DFT results

- Zn3SO2(110) (Cmc2_1, orthorhombic), 15.5 Å thick layer: PBE0@PBE calculated VBM–CBM gap 3.67 eV
- rock-salt AlAs (Fm-3m): PBE calculated VBM–CBM gap 0.00 eV; vs lab value: AlAs (F-43m): band gap 2.16 eV (298 K)
- rock-salt RbH (Fm-3m), (110) surface, 12.6 Å film: HSE06@PBE calculated VBM–CBM gap 3.13 eV; vs lab value: bulk RbH (Fm-3m): band gap 4.91 eV (powder, optical transmission)
- IrCo (R-3m, rhombohedral): LDA calculated VBM–CBM gap 0.00 eV
- C(10-11) (R-3, rhombohedral), 10.3 Å layer with hydrogen surface passivation: non-SCC DFTB+LJ (tight binding) calculated VBM–CBM gap 6.61 eV; vs lab value: bulk C (phase not stated): band gap 5.47 eV (indirect)
- WTeSe (P6_3mc, hexagonal): HSE06@PBE calculated VBM–CBM gap 1.18 eV
- TiGeO4 (Cmmm, orthorhombic): PBE0 calculated VBM–CBM gap 3.68 eV
- AlSb (I-4m2), (100) surface, 10.9 Å film: rev-vdW-DF2 calculated VBM–CBM gap 0.00 eV; vs lab value: bulk AlSb (phase not stated): band gap 1.6 eV (indirect, approximate absorption edge, optical absorption)
- Sn2Pt2Se7S, nanosheet: rev-vdW-DF2 calculated VBM–CBM gap 0.83 eV
- GeSi2N4 (P21/m), (010) surface, 5.9 Å film: PBEsol calculated VBM–CBM gap 1.68 eV
- rock-salt LaAs: PBE calculated VBM–CBM gap 0.00 eV
- In2Si2O7 (C2/m), (110) surface, 5.2 Å film: HSE06@PBE calculated VBM–CBM gap 3.89 eV
- LaThW2B8 (Amm2): LDA calculated VBM–CBM gap 0.00 eV
- Hf2ZrSe6 (C2/m), sheet, 1 layer: HSE06@PBE calculated VBM–CBM gap 1.24 eV
- In2BrI (Amm2): HSE06 calculated VBM–CBM gap 1.10 eV
- AlIn7Te2Se3S3 (P3m1): PBE+D3(BJ) (remark: doubtful: the gap is so narrow that the bands may be crossed or inverted) calculated VBM–CBM gap 0.03 eV
- rhombohedral Sb2Se3, nanosheet, N = 2 layers: PBE+D4 calculated VBM–CBM gap 0.27 eV; vs lab value: bulk Sb2Se3 (phase not stated): band gap 1.2 eV (direct, approximate value)
- Pt2B(10-10) (P6_3/mmc, hexagonal), 7.6 Å thick layer: PBE calculated VBM–CBM gap 0.00 eV
- Si2GeSn(11-20) (R3m, rhombohedral), 4.1 Å layer with hydrogen surface passivation: HSE06 calculated VBM–CBM gap 2.77 eV
- PtFe3, (111) slab, film thickness ~8 Å: r2SCAN calculated VBM–CBM gap 0.00 eV
- In4AlAs2Sb3(11-20) (R3m, rhombohedral), 4.5 Å thick layer: PBEsol calculated VBM–CBM gap 1.25 eV
- Ta2NbGe6 (C222): rSCAN calculated VBM–CBM gap 0.00 eV
- rutile WO2 (P4_2/mnm, tetragonal): AM05 calculated VBM–CBM gap 0.00 eV
- ZnWO4 (C2/c, monoclinic), nanosheet, N = 2 layers: PBE+D3(BJ) calculated VBM–CBM gap 3.39 eV